Simulation summary

At the r²SCAN level, 1T-tin diselenide (P-3m1, No. 164) shows an a of 3.840 Å and a length of lattice vector c of 6.528 Å. When it is measured, a = 3.811, c = 6.137 Å (powder X-ray diffraction). At the BLYP level, bcc niobium shows an a of 3.351 Å. Experimentally, Nb (Im-3m) has a = 3.3 Å (body-centred cubic, 300 K, X-ray diffraction). At the r2SCANh level, dicopper antimonide (P4/nmm, No. 129) shows an a of 3.984 Å and a length of lattice vector c of 6.103 Å. Experiment gives it a = 4.001, c = 6.104 Å (C38 (Cu2Sb type)). According to HSE06+D3, HgCl2 (Pnma) has an average volume per atom of 27.1 Å³/atom. As measured, HgCl2 (Pnma) has a volume of 27.37 Å³/atom (diffraction). At the optB88-vdW level, 1T-CrTe2 (P-3m1) shows a spin contribution to the Cr magnetic moment of 2.72 μB. According to r2SCAN0, In(OH)3 (R-3) has an E_f of -1.40 eV/atom. When In(OH)3 (Im-3) is measured, the formation enthalpy is -895 kJ/mol (298 K). According to HSEsol, zinc-blende GaAs (F-43m) has a calculated E_g of 1.42 eV. Measurements on it find a band gap of 1.43 eV (bulk). At the LAK level, tricalcium tungstate (P21/c, No. 14) shows an average volume per atom of 13.0 Å³/atom. Experiment gives it a volume of 12.91 Å³/atom (diffraction). According to revPBE+D3, Sr2CaWO6 (P21/c) has an a of 5.764 Å, a lattice constant b of 5.890 Å, a length of lattice vector c of 10.039 Å and an angle between the a and c axes of 125.19 degrees. In experiments on it, a = 5.77, b = 5.854 Å (powder X-ray diffraction, on the paper's own axes). At the HSE06+D3 level, SnTl2S3 (C2/m, No. 12) shows an average volume per atom of 26.2 Å³/atom. In the lab, it shows a volume of 27.15 Å³/atom (diffraction). According to r2SCAN+rVV10, chalcopyrite silver indium sulfide has an a of 5.867 Å and a length of lattice vector c of 11.264 Å. As measured, it has a = 5.828, c = 11.19 Å (chalcopyrite, L.T., 298 K). At the PBE0, Reuss's bound, as under hydrostatic pressure level, siderite (iron carbonate) shows an incompressibility of 114 GPa. In the lab, it shows a bulk modulus of 123.7 GPa (siderite). According to BEEF-vdW, PbCl2-type ThS2 (Pnma) has an a of 7.309 Å, a lattice constant b of 4.323 Å and a length of lattice vector c of 8.678 Å. Experiment gives it a = 7.267, b = 4.273, c = 8.615 Å (diffraction, on the paper's own axes). According to r²SCAN, calciotantite (Ta4CaO11) has an E_f of -3.22 eV/atom. According to PBE+D3, α-chromium(III) oxide has a calculated E_g of 1.59 eV. In experiments on Cr2O3 (R-3c), the band gap is 3.3 eV (mostly optical). According to PBE+D3, C14 TiCr2 (P63/mmc) has a magnetic moment of 0.00 Bohr magnetons per atom. At the PBE+D3 level, monazite europium phosphate shows an E_f of -2.78 eV/atom. Experimentally, EuPO4 (P21/c) has a formation enthalpy of -1870 kJ/mol (powder, 298 K, oxide melt solution calorimetry). According to PBE0, ErBiW2O9 (Pnma) (on the r2SCAN structure) (remark: 4f levels left out) has a calculated E_g of 4.94 eV. According to G0W0 from r2SCAN, plus r2SCAN's shift by spin-orbit coupling, Bi2Mg2Ca (P-3m1, No. 164) (at the r2SCAN+rVV10 geometry) has a calculated min. direct gap of 0.94 eV. At the LDA level, chromium arsenide (Pnma, No. 62) shows an incompressibility of 174 GPa. According to MACE-MPA-0 (a learned potential that was trained on PBE), at its own relaxed structure and not DFT's, Au2Sc (I4/mmm, No. 139) has an average volume per atom of 18.8 Å³/atom. According to an optimally tuned hybrid, KSi2P3 (C2/c, No. 15) (geometry optimized with r2SCAN) has a calculated E_g of 1.96 eV. At the revPBE level, chalcopyrite zinc tin arsenide shows a sound velocity, longitudinal of 4.15 km s⁻¹, a transverse sound velocity of 2.40 km s⁻¹ and a θ_D of 262 K. In the lab, it shows a transverse speed of sound of 2.49 km/s and a Debye temperature of 270 K (from elastic constants). At the evGW0 level, periclase (magnesium oxide) (geometry optimized with r2SCAN) shows a calculated E_g of 8.43 eV. Experimentally, it has a band gap of 7.7 eV (approximate).